{"compound": "AsP5", "system": "neutral antisite phosphorus on the arsenic sublattice in a sheet, 30-atom cell, As-rich growth conditions", "method": "PBEsol", "formation energy [eV]": -0.3}
{"compound": "Bi5SbSe3Te6", "space_group": "Cm", "system": "isolated sheet, 1-layer slab", "method": "r2SCAN+D4", "calculated smallest direct gap [eV]": 1.297}
{"compound": "CuAu-ordered copper indium sulfide", "system": "silicon incorporated on the indium sublattice, 1-in-8 replacement", "method": "PBEsol", "substitution energy [eV]": 1.1}
{"compound": "Ni6AgS8", "space_group": "R-3", "system": "selenium incorporated on the sulfur sublattice (next to 1 Ag and 3 Ni), 1-in-16 replacement", "method": "r²SCAN", "substitution energy [eV]": 0.3}
{"compound": "KHS (potassium hydrosulfide)", "space_group": "Pmc2_1", "system": "(110) slab, slab thickness = 4.1 Å", "method": "HSE06", "calculated band gap [eV]": 3.9}
{"compound": "Tl2ZnF4(100) slab", "space_group": "I4/mmm", "system": "slab thickness = 4.1 Å", "method": "PBEsol", "ionization energy [eV]": 6.5}
{"compound": "Ru6Pt", "space_group": "C2/m", "system": "neutral carbon at an interstitial site, 35-atom host supercell", "method": "PBEsol", "density of states within about 0.4 eV of the Fermi level [states/eV per atom]": 0.947}
{"compound": "BaZnO2 (barium zincate)", "space_group": "Pna2_1", "method": "r2SCAN+D3(BJ)", "volume [Å³ per atom]": 17, "measured": "BaZnO2 (P3121): volume 16.84 Å³/atom (diffraction)"}
{"compound": "HfIr2Zn(110) slab", "space_group": "Fm-3m", "system": "slab thickness = 6.6 Å", "method": "optB86b-vdW", "remark": "doubtful", "density of states within about 0.2 eV of the Fermi level [states/eV per atom]": 0.555}
{"compound": "ScAsTe", "space_group": "P4/nmm", "method": "r²SCAN", "volume [Å³ per atom]": 22}
{"compound": "SrMg11Pt", "space_group": "P-1", "system": "neutral Pt-on-Mg antisite (next to 8 Mg and 2 Pt), 26-atom cell, from the pure elements", "method": "HSE06", "remark": "doubtful: it includes the strain energy of another functional's geometry", "formation energy [eV]": -1.9}
{"compound": "SrCuCo2F8(100) slab", "space_group": "Cmmm", "system": "slab thickness = 10.2 Å", "method": "r²SCAN", "largest spin moment on one atom [μB]": 2.732}
{"compound": "Cu2SiSe3(010) slab", "space_group": "Imm2", "system": "slab thickness = 11.5 Å", "method": "r²SCAN", "remark": "doubtful: the gap is so narrow that the bands may be crossed or inverted", "calculated smallest direct gap [eV]": 0.125}
{"compound": "HfN (hafnium nitride)", "space_group": "P6_3/mmc", "system": "(11-20) slab, slab thickness = 7.9 Å", "method": "HSE06", "calculated band gap [eV]": 0.0, "measured": "bulk HfN (Fm-3m): band gap 0 eV (a metal, no gap)"}
{"compound": "ordered Sb2Se1.5Te1.5", "system": "neutral tellurium monovacancy (site 1 of 3) in a sheet, 20-atom host supercell", "method": "r2SCAN+D4", "remark": "doubtful", "electron affinity [eV]": 4.6}
{"compound": "LaGaSe2", "space_group": "C2", "system": "neutral Se-on-Ga antisite, 32-atom cell, from the pure elements", "method": "optPBE-vdW", "remark": "doubtful: it includes the strain energy of another functional's geometry", "formation energy [eV]": 1.6}